Simulation summary

Cd4Hg2SeTe5 (Cm), at 2 GPa by PET-OMat-S (machine-learned potential) => atomic volume 33.7 Å3/atom
Li12As2BiP (Imm2) by r2SCAN => atomic volume 16.7 Å3/atom
C7H3F2Sb (P21/m) by rVV10 => atomic volume 12.9 Å3/atom
GeTiO3 (P4mm) by optB88-vdW => atomic volume 12.7 Å3/atom
TiZrCN (R3m), -2.4% uniaxial strain along [1-100] by LAK => atomic volume 11.3 Å3/atom
BaRhO6I (P312), at 5 GPa by HSE06 (remark: doubtful: two programs disagree under PBEsol) => atomic volume 14.4 Å3/atom
CdSb2 (P-3m1) by LDA => atomic volume 26.6 Å3/atom
Ta6MoW4Ir (Imm2) by PBEsol => atomic volume 16.3 Å3/atom
V3Cr3Ge2 (R32) by PBEsol => atomic volume 12.2 Å3/atom
BaLa2MnS5 (I4/mcm), spins alternating (101) planes by r2SCAN => atomic volume 24.6 Å3/atom; vs observed: BaLa2MnS5 (I4/mcm): volume 24.40 Å³/atom (diffraction)
B1 AlN, -3% uniaxial strain along [110] by MEAM (force field) => atomic volume 8.4 Å3/atom; vs observed: unstrained AlN (P63mc): volume 10.43 Å³/atom (diffraction)
MAX-phase Ta2GaC by PET-OMat-S (machine-learned potential) => atomic volume 14.5 Å3/atom
Sr2Ag2MgO2Se2 (I4/mmm) by r2SCAN => atomic volume 18.5 Å3/atom
KCo2S2 (I4/mmm) by PET-OMat-S (machine-learned potential) (remark: doubtful: it relaxed to a cell whose proportions differ from the given one's by over 8%) => atomic volume 17.9 Å3/atom
MgRuCuZn (Pmmm), +1.2% biaxial strain in the (001) plane by vdW-DF2 => atomic volume 15.4 Å3/atom
V3Mn4Si (R-3m) by PET-OMat-S (machine-learned potential) => atomic volume 11.6 Å3/atom
Xe (P63/mmc), at 1.5 GPa by r2SCAN+D3(BJ)-ATM+SOC => atomic volume 49.0 Å3/atom
ZrPt2In (P4/mmm) by PBEsol => atomic volume 17.9 Å3/atom
Ti2PtCuAl2 (P-6m2) by EAM (force field) => atomic volume 16.0 Å3/atom
V5CrRu4 (P4/mmm) by HSE06 => atomic volume 12.9 Å3/atom
In5BP6 (C2/m) by PBEsol => atomic volume 19.2 Å3/atom
ordered MgGeP1.5As0.5 (Pm), P1 order with 58% unlike pairs by PET-MAD-S 1.6 (machine-learned potential) => atomic volume 23.0 Å3/atom
Ca2NiN2 (C2/m), -0.5% uniaxial strain along [010] by r2SCAN => atomic volume 15.0 Å3/atom; vs observed: unstrained Ca2NiN2 (I4/mmm): volume 15.56 Å³/atom (297 K, diffraction)
ordered Ga0.5Al0.5P (P3m1) by LDA => atomic volume 20.1 Å3/atom